Computed values

rhombohedral In3Te4 in R-3m (uniaxial strain ∥ [1-100]: -1.5%) was studied in BEEF-vdW, where its density of states within about 0.2 eV of the Fermi energy equals 0.240 states/eV per atom, its strain energy E_s equals 1.040 meV atom⁻¹ and its uniaxial tensile stress (negative in compression) equals -0.725 GPa.
orthorhombic In2La3 in Immm ((010)-plane biaxial strain: -1.2%) was studied in DFT-HSE06, where its density of states within about 0.2 eV of the Fermi energy equals 0.627 states/eV per atom, its strain energy E_s equals 2.191 meV atom⁻¹ and its mean in-plane normal stress in the tension-positive convention equals -0.958 GPa.
Within PET-OMat-S (machine-learned potential), TaWMo4 in Cmmm is found to have a min. optical phonon freq. at Γ (imag. as negative) of 138.5 cm-1.
trigonal Ag2Cu3Pt in P-3m1 (lattice parameters set to NiCu3Ag2 values) was studied in MACE-MPA-0 (machine-learned potential), where its min. optical phonon freq. at Γ (imag. as negative) equals 45.20 cm-1.
Within DFT-r2SCAN, tetragonal ordered MgSe0.25Te0.75 in I-42m is found to have a density ρ of 3.655 g cm⁻³, an average distance from each atom to its closest neighbor of 2.674 Å, a unit-cell parameter a of 6.338 Å, a unit-cell parameter c of 12.64 Å and a mean bond length between the Mg site and its 4 nearest neighbours of 2.745 Å.
orthorhombic GaNb5 in Cmmm was studied in DFT-PBEsol, where its formation energy equals -0.14 eV per atom.
Within DFT-PBEsol, NaBO2 in Cmc21 (+3% uniaxial strain along [010], other dimensions held) (remark: without LO-TO splitting) is found to have a highest optical phonon frequency at Γ of 1424 cm-1.
Within DFT-PBEsol, Na2TlBiI6 in R3 is found to have a hole eff. mass (directional harmonic avg.) of 0.577 m0, a Hill-averaged shear modulus G_H of 4.23 GPa, a Young's modulus (Voigt–Reuss–Hill average) of 11.52 GPa, a C11 of 18.18 GPa, a C12 of 11.06 GPa and a C13 of 11.85 GPa.
Within DFT-HSE06, Rb2Pt3Te4 in Fmmm is found to have a calculated minimum direct band gap of 1.763 eV.
Within DFT-r2SCAN, tetragonal BaCu2Ge2La in P4mm is found to have a ρ_0λ along c of 310.5 10⁻¹⁶ Ω m².
Within DFT-r2SCAN, tetragonal Al2CTe in I-42d is found to have a hole eff. mass (directional harmonic avg.) of 0.413 m0.
Within DFT-r2SCAN, rhombohedral AlO4ScZn in R3m (uniaxial strain ∥ [0001]: +1.2%) is found to have a unit-cell parameter a of 3.210 Å, a unit-cell parameter c of 25.62 Å, a density ρ of 4.388 g cm⁻³, an average distance from each atom to its closest neighbor of 1.934 Å, a shortest O nearest-neighbour distance of 1.853 Å and a longest center-to-vertex distance in the O coordination polyhedron of 2.136 Å.
Within r2SCAN+rVV10, monoclinic Mg2O8PbSnZn2 in C2/m is found to have a formation energy of -1.98 eV per atom.
Within vdW-DF-cx, orthorhombic ordered In0.8Ga0.2Sb in Imm2 is found to have a calculated band gap of 0.00 eV. In experiments on In0.8Ga0.2Sb (alloy, F-43m), the band gap is 0.23 eV (polycrystal, 300 K, electrical and optical).
Within rSCAN, orthorhombic TaW in Cmmm is found to have a density of states within about 0.2 eV of the Fermi energy of 0.741 states/eV per atom and a mean Fermi velocity ⟨v_F⟩ of 6.445 10⁵ m/s.
rhombohedral PtTe in R-3m ((0001)-plane biaxial strain: -0.8%) was studied in r2SCAN+D3(BJ), where its strain perpendicular to the (0001) plane equals 1.074 %.
Within DFT-HSE06, Ti2CuPd5 in I4/mmm is found to have a net magnetic moment μ of 0.18 μB/atom.
Within evGW0@r2SCAN, tetragonal Br6Rb2Zr in I4/m is found to have a calculated minimum direct band gap of 5.471 eV.
Within DFT-HSE06, tetragonal ordered CuIn0.5Ga0.5Te2 in I-4 ((110)-plane biaxial strain: +1.5%) is found to have a calculated minimum direct band gap of 1.036 eV, a strain energy E_s of 3.840 meV atom⁻¹ and a mean in-plane normal stress in the tension-positive convention of 1.383 GPa. Measurements on CuIn0.5Ga0.5Te2 (alloy, I-42d) find a band gap of 1.27 eV (film, optical absorption).
Mo2SiGe3 in Cm was studied in PET-OMAD-S (machine-learned potential) (remark: without LO-TO splitting), where its highest optical phonon frequency at Γ equals 337 cm-1.
tetragonal CoPd3 in P4/mmm was studied in DFT-HSE06, where its density of states within about 0.2 eV of the Fermi energy equals 0.343 states/eV per atom, its DOS spin polarization near E_F equals -25.42 % and its largest single-site spin moment (m_max) equals 2.513 Bohr magnetons. Experiment gives CoPd3 (alloy, Fm-3m) an ordered moment of 2 μB (for Co, neutron diffuse scattering).
Within r2SCAN+D3(BJ)-ATM, trigonal Mg2O4Si in P-3m1 is found to have an orientationally averaged electronic relative permittivity ε_r,∞ of 2.711, a long-wavelength refractive index n_∞ averaged over polarisation directions of 1.646 and a Δn (n_e − n_o) of 0.025. When Mg2O4Si (forsterite, Pnma) is measured, the size of the birefringence is 0.035 (at 589 nm). When Mg2O4Si (olivine) is measured, the refractive index is 1.651 (at 589 nm, mean index).
Within DFT (LDA), cubic LiRuZn2 in Fm-3m (remark: doubtful) is found to have a mean Fermi velocity ⟨v_F⟩ of 5.560 10⁵ m/s.
orthorhombic BiIrS in Pca2_1 (lattice parameters set to IrSbS values) was studied in DFT-HSE06, where its calculated minimum direct band gap equals 1.679 eV.